Calculations on a carbon atom occupying a nitrogen lattice site (site 6 of 6) in InGa5N6 in Pm, #6 (C doping level: 8.33%) with PBE yield an a of 5.697 Å, a b of 3.274 Å, a c-axis lattice parameter of 8.077 Å, a mean dopant-site bond length (CN = 4) of 1.999 Å and a change in average atomic volume of 0.883 %.
Calculations on a platinum atom occupying an iron lattice site in FePd in R-3m, #166 (1 out of 16) with PBE yield an a of 2.720 Å, a c-axis lattice parameter of 13.11 Å, a mean dopant-site bond length (CN = 12) of 2.743 Å and a change in average atomic volume of 0.816 %.
Calculations on NiSe in P4/nmm, #129 with PBE+D3(BJ) yield an a of 3.595 Å, a c-axis lattice parameter of 5.161 Å, a crystallographic density Dx of 6.853 g/cm3, a mean nearest-neighbour (NN) spacing of 2.356 Å and a mean interlayer spacing ⟨d⟩ of 5.161 Å. When NiSe (γ, millerite type, R3m) is measured, the density is 7.114 g/cm³ (powder, X-ray).
With PBE, we obtain for B substituting for C (site 4 of 7) in SnSi6C7 in R3m (14.3% B) an a of 3.178 Å, a c-axis lattice parameter of 55.80 Å, a mean dopant-site bond length (CN = 4) of 2.024 Å and a change in average atomic volume of 2.964 %.
Calculations on a nitrogen atom occupying a sulfur lattice site in TaSTe in P-6m2, #187 (N doping level: 25%) with PBE+D3(BJ) yield an a of 3.309 Å, a c-axis lattice parameter of 12.85 Å, a mean dopant-site bond length (CN = 3) of 2.091 Å and a change in average atomic volume of -5.423 %.
With r²SCAN+D3(BJ), we obtain for Al7SnSe6S2 in P3m1, #156 (closely spaced impurity pair) an a of 7.514 Å, a c-axis lattice parameter of 16.47 Å and a shortest Sn···Sn pair distance d_min of 3.052 Å.
With PBE+D3(BJ), we obtain for ZnAl2P2I2 in Fmm2, #42 an a of 7.684 Å, a b of 8.082 Å, a c-axis lattice parameter of 11.98 Å, a crystallographic density Dx of 3.883 g/cm3, a mean nearest-neighbour (NN) spacing of 2.416 Å and a mean interlayer spacing ⟨d⟩ of 5.992 Å.
With PBE, we obtain for CaCuF4 in I4/mcm, #140 an a of 5.483 Å and a c-axis lattice parameter of 10.42 Å. Experiment gives it a = 5.377, c = 10.32 Å (diffraction).
With PBE, we obtain for TiMoCu2 in Pmn21 an a of 4.405 Å, a b of 4.803 Å, a c-axis lattice parameter of 5.306 Å, a crystallographic density Dx of 8.014 g/cm3, a mean nearest-neighbour (NN) spacing of 2.593 Å and a smallest interatomic separation of 2.592 Å.
With PBE+D3(BJ), we obtain for ordered MoSe1.25Te0.75 in P3m1, #156 an a of 3.358 Å and a c-axis lattice parameter of 26.17 Å.
With PBE, we obtain for an iron atom occupying a cobalt lattice site (site 3 of 3) in PdCo5 in P-6m2, #187 (Fe doping level: 20%) an a of 2.576 Å, a c-axis lattice parameter of 12.44 Å, a mean dopant-site bond length (CN = 12) of 2.599 Å and a change in average atomic volume of 1.569 %.
With PBEsol, we obtain for an indium atom occupying a tin lattice site in SnPbGe2 in Pmm2, #25 (In doping level: 25%) an a of 4.099 Å, a b of 4.451 Å, a c-axis lattice parameter of 6.515 Å, a mean dopant-site bond length (CN = 4) of 2.763 Å and a change in average atomic volume of -1.124 %.